{"compound": "SnO2", "space_group": "C222_1, orthorhombic", "method": "GGA-PBE", "remark": "doubtful", "directionally averaged hole effective mass (harmonic mean) [m_0]": 7.136}
{"compound": "rhombohedral Ba2BiTaO6", "method": "GGA-PBE", "mean atomic volume [Å3/atom]": 16.3}
{"compound": "V2WMoS8", "space_group": "Pmm2, orthorhombic", "system": "+1.5% (010) biaxial strain", "method": "PBE+D3(BJ)", "lattice constant a [Å]": 3.193, "lattice constant b [Å]": 11.69, "unit cell dimension c [Å]": 5.542, "crystallographic density D_x [g/cc]": 5.125, "mean nearest-neighbour distance [Å]": 2.367, "shortest Mo nearest-neighbour distance [Å]": 2.395}
{"compound": "Nb2CSi", "space_group": "R-3m, rhombohedral", "method": "PET-OMat-S (machine-learned potential)", "bulk modulus [GPa]": 179}
{"compound": "Zr2CN", "space_group": "R-3m, rhombohedral", "method": "PET-MAD-S 1.6 (machine-learned potential)", "mean atomic volume [Å3/atom]": 12.6}
{"compound": "Heusler Co2MnGa", "method": "r²SCAN", "bulk modulus [GPa]": 186}
{"compound": "In2BAs3", "space_group": "Imm2, orthorhombic", "method": "MACE-MPA-0 (machine-learned potential)", "enthalpy of formation [eV/atom]": 0.03}
{"compound": "Cu8S5Se3", "space_group": "P3m1", "method": "PET-OMat-S (machine-learned potential)", "Voigt–Reuss–Hill shear modulus [GPa]": 11.99, "E_VRH [GPa]": 34.23, "elastic stiffness c11 [GPa]": 91.83, "elastic stiffness c12 [GPa]": 72.59, "elastic stiffness c13 [GPa]": 68.38, "elastic stiffness c33 [GPa]": 111.3}
{"compound": "beta-MoSi2", "system": "+3.6% (0001) biaxial strain", "method": "PET-OMAD-S (machine-learned potential)", "remark": "without LO-TO splitting", "highest optical phonon frequency at Γ [cm^-1]": 411, "measured": "unstrained MoSi2 (I4/mmm): highest zone-centre phonon 440 cm⁻¹ (Raman scattering)"}
{"compound": "Ga4P2AsSb", "space_group": "P-42m, tetragonal", "method": "PBE+D3(BJ)", "elastic stiffness c13 [GPa]": 47.22, "elastic stiffness c33 [GPa]": 106.2, "elastic stiffness c44 [GPa]": 53.10, "isotropic Poisson ratio (VRH)": 0.241, "H_V (empirical estimate) [GPa]": 6.287, "polycrystalline longitudinal elastic wave velocity v_l [km s⁻¹]": 5.052}
{"compound": "anti-Ruddlesden-Popper Ca4P2O", "system": "under biaxial strain of +2.25% in the (110) plane, other dimensions fixed", "method": "rev-vdW-DF2", "theoretical E_g (direct) [eV]": 1.524}
{"compound": "GeSi3O8", "space_group": "Immm, orthorhombic", "system": "-1.5% (001) biaxial strain", "method": "PET-MAD-S 1.6 (machine-learned potential)", "mean atomic volume [Å3/atom]": 8.0}